Simulation summary

LDA (VWN) run on hcp elemental silver, under biaxial strain of -1% in the (0001) plane finished: density of states within about 0.2 eV of the Fermi level = 0.287 states/eV per atom, mean Fermi velocity = 13.00 10⁵ m/s
PET-OMat-S (machine-learned potential) run on LiSi2N3 (Cmc21, #36) finished: volume = 9.9 Å³/atom
DFT-r2SCAN run on MnP-type NiSi (Pnma) finished: density of states within about 0.2 eV of the Fermi level = 0.227 states/eV per atom
DFT-PBE run on CuAu-type In0.5Ga0.5As finished: density = 5.223 g/cm³, mean distance to the nearest neighbour = 2.553 Å, lattice constant a = 4.210 Å, lattice constant c = 5.997 Å, shortest distance from Ga to another atom = 2.519 Å
PET-OMat-S (machine-learned potential) run on lanthanum ruthenium iron oxide (LaRu2FeO6) (R3, #146) finished: volume = 11.9 Å³/atom
DFT-PBEsol run on CSi2 (I4/mmm) finished: density of states within about 0.2 eV of the Fermi level = 0.509 states/eV per atom
DFT-PBE run on HfC (P63/mmc), started as NiAs type finished: bulk modulus = 214 GPa [expt.: HfC (Fm-3m): bulk modulus = 241 GPa (298 K)]
AM05 run on PtPdGeSi (P21/m, #11) finished: density of states within about 0.2 eV of the Fermi level = 0.279 states/eV per atom
PET-OMAD-S (machine-learned potential) run on Ga4P3Sb (R3m) finished: volume = 22.0 Å³/atom
MACE-MPA-0 (machine-learned potential) run on tin niobium germanide (SnNbGe2) (P-4m2, #115) finished: shear modulus (Hill average) = 4.17 GPa, Young's modulus (Hill average) = 12.21 GPa, elastic constant C11 = 65.64 GPa, elastic constant C12 = 57.41 GPa, elastic constant C13 = 54.81 GPa, elastic constant C33 = 58.53 GPa
DFT-PBEsol run on ordered In0.75Ga0.25AlO3 (R3, #146), at 10 gigapascals (remark: doubtful) finished: hole mass (harmonic mean over directions) = 2.649 m_e
CHGNet 0.3.0 (machine-learned potential) run on CaRuO3 (Pnma), +0.8% uniaxial strain along [100] finished: energy relative to the unstrained cell = 0.241 meV/atom, uniaxial stress, positive in tension = 0.873 GPa
HSE06@PBE run on Mg3CdZn2O6 (Pm) finished: computed band gap = 2.91 eV
revPBE run on WS2, sheet, +3% biaxial strain in its plane finished: lowest optical phonon at the zone centre (negative if imaginary) = 274.2 cm⁻¹
DFT-PBE run on α-silicon nitride (remark: doubtful) finished: hole mass (harmonic mean over directions) = 1.397 m_e
PET-OMAD-S (machine-learned potential) run on ordered W0.75Mo0.25O3 (I4mm, #107), -2.4% strain applied along the [110] axis finished: volume = 13.8 Å³/atom
DFT-PBE run on B2 MgY (Pm-3m) finished: lattice constant a = 3.801 Å, density = 3.424 g/cm³, mean distance to the nearest neighbour = 3.292 Å [expt.: a = 3.796 Å (experiment quoted from Pearson's Handbook)]
DFT (LDA) run on indium monosulfide (InS), two-dimensional crystal, fixed InSe cell finished: electron affinity = 4.09 eV
DFT-r2SCAN run on W-Cr compound W2Cr (P-3m1, #164) (remark: doubtful: it includes the strain energy of another functional's geometry) finished: formation energy = 0.59 eV/atom
rev-vdW-DF2 run on tin lead oxide (SnPb3O4) (I4mm, #107) finished: lattice constant a = 5.628 Å, lattice constant c = 10.00 Å, density = 8.430 g/cm³, mean distance to the nearest neighbour = 2.266 Å, shortest distance from O to its first shell of neighbours = 2.215 Å, longest distance from O to its first shell of neighbours = 2.353 Å
WC run on In4Ga3As7 (R3m), R3m order with 29% unlike pairs (remark: doubtful: it includes the strain energy of another functional's geometry) finished: formation energy = -0.23 eV/atom
DFT-PBE run on zirconium diselenide (ZrSe2), two-dimensional crystal finished: ionization potential = 5.63 eV
DFT-r2SCAN run on tantalum niobium molybdenum carbide (TaNb3Mo2C3) (P3m1, #156) finished: volume = 13.5 Å³/atom
DFT-r2SCAN run on rubidium hexabromoantimonate(IV) (Rb2SbBr6) (Fm-3m, #225) finished: density of states within about 0.2 eV of the Fermi level = 0.319 states/eV per atom
DFT-PBE run on Mg-Pb compound MgPb3 (Pm-3m, #221), fixed MgIn3 cell finished: computed band gap = 0.00 eV
DFT (LDA) run on TiSnS3Se (P3m1, #156), biaxially strained by -4.5% in the (0001) plane, cell otherwise fixed finished: energy relative to the unstrained cell = 53.04 meV/atom, mean in-plane stress, positive in tension = -10.17 GPa
GW (G0W0 from PBE) run on GaP (R-3m) finished: computed smallest direct gap = 1.867 eV [expt.: GaP (F-43m): smallest direct gap = 2.78 eV (E0 end point of the alloy series)]
DFT-PBEsol run on tantalum monocarbide (TaC) (R3m, #160) finished: formation energy = -0.04 eV/atom [expt.: TaC (face-centred cubic, Fm-3m): formation enthalpy = -144.8 kJ/mol]
DFT-PBEsol run on PbSnO3 (P4mm) (remark: doubtful) finished: lattice constant c = 4.134 Å
DFT-PBEsol run on TaV2 Laves phase (Fd-3m, #227), -1.6% strain applied along the [111] axis finished: lattice constant a = 7.047 Å, density = 10.74 g/cm³, mean distance to the nearest neighbour = 2.612 Å, shortest distance from Ta to its first shell of neighbours = 2.891 Å, longest distance from Ta to its first shell of neighbours = 3.065 Å, mean transverse strain = 0.682 % [expt.: unstrained TaV2 (MgCu2 type, Fd-3m): a = 7.16 Å (neutron diffraction)]
DFT-PBEsol run on ordered AlP0.5As0.5 (P3m1, #156) finished: volume = 21.7 Å³/atom
PET-OMat-S (machine-learned potential) run on Mn-Ni-Zn compound Mn2NiZn (P4/mmm, #123), -1% strain applied along the [100] axis finished: volume = 13.0 Å³/atom